LDA predicts that ordered Sc0.6In0.4N (Immm) has a formation energy of -1.39 eV atom⁻¹.
MACE-MPA-0 (machine-learned potential) gives Nb2VMo (Fm-3m) a formation energy of -0.04 eV atom⁻¹.
PBEsol gives TiTaRu4Al2 (P4/mmm) a formation energy of -0.74 eV atom⁻¹.
optPBE-vdW gives HgCdSeTe (I212121) a formation energy of -0.29 eV atom⁻¹.
PBEsol gives Al5NP3As (R3m) a formation energy of -0.51 eV atom⁻¹.
PBEsol gives LiRu2B2 (P4/mbm) a formation energy of -0.35 eV atom⁻¹.
LDA gives lithium orthotantalate (C2/m) a formation energy of -2.78 eV atom⁻¹.
r²SCAN gives NiNb (P21/m) a formation energy of -0.15 eV atom⁻¹. Measurements on Nb6.5Ni6.5 (alloy, R-3m) find a formation enthalpy of -293.8 kJ/mol, or -0.2342 eV/atom (calorimetry).
SevenNet-0 (machine-learned potential) predicts that Zr2PtSi2 (Immm) has a formation energy of -1.03 eV atom⁻¹.
r²SCAN gives Al2BiAsTe4 (P2/m) a formation energy of -0.04 eV atom⁻¹.
BEEF-vdW predicts that WGa3 (Pmm2) has a formation energy of 0.16 eV atom⁻¹.
optB86b-vdW gives WMo3S6Te2 (P3m1) (remark: doubtful: it includes the strain energy of another functional's geometry) a formation energy of -0.77 eV atom⁻¹.
LDA predicts that BaSrGe4Sb4 (P2/m) has a formation energy of -0.32 eV atom⁻¹.
PET-OMat-S (machine-learned potential) predicts that Pt4NiPd3Si4 (I-42m) has a formation energy of -0.60 eV atom⁻¹.
r²SCAN gives LaCuGa (Imm2) a formation energy of -0.51 eV atom⁻¹.
PBEsol gives Na2CdZn3AlGaSe8 (P1) a formation energy of -0.75 eV atom⁻¹.
PBEsol predicts that CsSrInCl6 (P312) has a formation energy of -1.85 eV atom⁻¹.
HSE06 gives Zn7Se2S4Te (Cm) a formation energy of -0.87 eV atom⁻¹.
r2SCAN+SOC gives Na2InAlSe3S (P1) a formation energy of -1.15 eV atom⁻¹.
PBEsol gives Ag2ZnSiSe2S2 (C2) a formation energy of -0.43 eV atom⁻¹.
HSE06 predicts that Na2MgSiSe4 (I-42m) has a formation energy of -1.06 eV atom⁻¹.
PET-OMat-S (machine-learned potential) predicts that Co4Ir2Ni3 (C2/m) has a formation energy of 0.03 eV atom⁻¹.
PBEsol gives Fr2Na3Br5 (C2/m) a formation energy of -1.71 eV atom⁻¹.
LDA predicts that SnGe4C (P3m1) has a formation energy of 0.55 eV atom⁻¹.